DFT results

CoTlF$_{3}$ (space group Pm$\bar{3}$m) by r²SCAN+U and HSE06 -> static dielectric constant 15.2
MoCa$_{3}$N$_{3}$ (space group Cmcm) by r²SCAN+U and PBEsol+U -> static dielectric constant 20.5
KDyC$_{2}$O$_{6}$ (space group C2/c) by r2SCAN meta-GGA -> static dielectric constant 7.6
RbV(HPO3)2 (space group Cmc21, No. 36) by r²SCAN+U and HSE06 -> static dielectric constant 6.3
ordered Ba$_{0.5}$Sr$_{0.5}$CuO$_{2}$ (space group Amm2) by r²SCAN and HSE06 -> static dielectric constant 13.3
CaGeO3 (space group I41/a) by r2SCAN meta-GGA -> static dielectric constant 10.2; vs lab value: CaGeO3 (phase not stated): static permittivity = 8.9 (ceramic, at 10 GHz)
MoSrBa$_{2}$O$_{6}$ (space group I4/m) by r2SCAN meta-GGA (remark: has imaginary modes) -> static dielectric constant 30.8
cubic spinel Zn2GeO4 (space group Fd-3m) by r2SCAN meta-GGA -> static dielectric constant 11.9; vs lab value: Zn2GeO4 (R-3): static permittivity = 7.02 (polycrystal, infrared dispersion analysis)
Re$_{2}$Tm$_{5}$O$_{12}$ (space group C2/m) by PBEsol+U -> static dielectric constant 16.4
BaSnSeS (space group P63mc) by r²SCAN and r²SCAN+rVV10 -> static dielectric constant 20.4
Nb$_{3}$CaO$_{8}$ (space group Cm) by PBEsol+U -> static dielectric constant 45.6
SnCa$_{2}$SrTe$_{4}$ (space group P2/m) by r²SCAN and r²SCAN+rVV10 -> static dielectric constant 24.9
CsAlF4 (space group P-62m) by r2SCAN meta-GGA -> static dielectric constant 6.1
zinc germanium diphosphide (ZnGeP$_{2}$) (space group P$\bar{4}$m2) by r2SCAN meta-GGA -> static dielectric constant 12.7; vs lab value: ZnGeP2 (chalcopyrite, I-42d): static permittivity = 11.48
LaF3 (space group Pmmn) by r2SCAN meta-GGA -> static dielectric constant 20.9; vs lab value: LaF3 (hexagonal, P-3c1): static permittivity = 13
Er$_{2}$SiO$_{4}$S (space group Cmce) by r2SCAN meta-GGA -> static dielectric constant 12.9
KVO$_{6}$S (space group P2$_{1}$2$_{1}$2$_{1}$) by r2SCAN meta-GGA -> static dielectric constant 9.9
HgC$_{4}$N$_{2}$H$_{4}$Br$_{2}$ (space group C2/m) by r²SCAN and r²SCAN+rVV10 -> static dielectric constant 6.5
AgSO3 (space group P21/c) by r2SCAN meta-GGA -> static dielectric constant 6.5
RuPrBa$_{2}$O$_{6}$ (space group C2/m) by r²SCAN and HSE06 -> static dielectric constant 27.5
ZnY$_{2}$S$_{4}$ thiospinel by r2SCAN meta-GGA -> static dielectric constant 14.2
RuFeLaSrO$_{6}$ (space group Pc) by r²SCAN+U and HSE06 -> static dielectric constant 27.1
V$_{3}$BaO$_{8}$ (space group P2$_{1}$/m) by PBEsol+U -> static dielectric constant 17.4
half-Heusler RhHfAs (space group F$\bar{4}$3m) by r2SCAN meta-GGA -> static dielectric constant 21.0